Simulation summary

* KTl (space group P63/mmc), Pb substituting for Tl (site 1 of 2), 1 in 16: r2SCAN (remark: doubtful) net spin moment of the cell 0.004 μB, largest spin moment on one atom 0.109 μB
* BiSr2F2 (space group I4/mmm): PET-MAD-S 1.6 (machine-learned potential) (remark: without LO-TO splitting) top optical phonon 315 cm-1
* NpO2 (space group Fm-3m), (110) surface, 9.4 Å film: HSE06 computed band gap 2.58 eV; vs experiment: NpO2 (Fm-3m): optical gap 2.85 eV (give or take 0.1, at room temperature, by optical absorption, on an epitaxial film)
* ZrSc2YSb2 (space group I4mm), neutral yttrium vacancy (V_Y), 30-atom cell: PBEsol density of states within about 0.4 eV of the Fermi level 1.101 states/eV per atom